First-principles data

Task: estimate the rVV10 result for AgNCO (Cmcm) (+2% equibiaxial strain in (100)) (remark: without LO-TO splitting).
Answer: highest zone-center phonon frequency 2091 cm-1

Task: estimate the LDA (VWN) result for Ti2TaCd (Fm-3m).
Answer: density of states within about 0.2 eV of the Fermi level 1.183 states/eV per atom and mean Fermi velocity 2.555 10⁵ m/s

Q: What does HSE06 give for TaRuCo (P63/mmc) (at 6 GPa)?
A: The lowest optical phonon at the zone centre (negative if imaginary) is 100.8 cm⁻¹.

Q: What does LDA give for CuGa3As2Te2 (P-4m2)?
A: The volume is 24.1 Å³/atom.

Q: What does PBEsol give for InBSb2 (P-4m2) (uniaxial strain ∥ [100]: -2%)?
A: The density of states within about 0.2 eV of the Fermi level is 0.158 states/eV per atom, the energy relative to the unstrained cell is 1.505 meV/atom and the uniaxial stress, positive in tension is -1.013 GPa.

Q: What does LDA give for Ta2NbRh9 (P-3m1)?
A: The density of states within about 0.4 eV of the Fermi level is 0.610 states/eV per atom.

Q: What does r2SCAN give for MgCd2Te3 (Cmc2_1) (uniaxial strain ∥ [001]: -2.25%)?
A: The lattice constant a is 13.92 Å, the lattice constant b is 8.038 Å, the lattice constant c is 7.389 Å, the density is 5.077 g/cm³, the mean distance to the nearest neighbour is 2.799 Å and the shortest distance from Mg to its first shell of neighbours is 2.779 Å.

Q: What does r2SCAN give for MgSc2SiO6 (I4/m)?
A: The formation energy is -3.23 eV/atom.

Task: estimate the r2SCAN result for Ag2B (Pnnm) (remark: doubtful: it relaxed to a cell whose proportions differ from the given one's by over 8%; without LO-TO splitting).
Answer: highest zone-center phonon frequency 474 cm-1

Experimentally, YOF (R-3m) has a volume of 13.10 Å³/atom (diffraction).
Q: What does MACE-MPA-0 (machine-learned potential) give for YOF (P4/nmm)?
A: The volume is 12.2 Å³/atom.

Task: estimate the r2SCAN result for Ti2Si (P-62m).
Answer: volume 15.7 Å³/atom

Q: What does HSE06 give for PtNiB2 (Pmn2_1)?
A: The volume is 9.5 Å³/atom.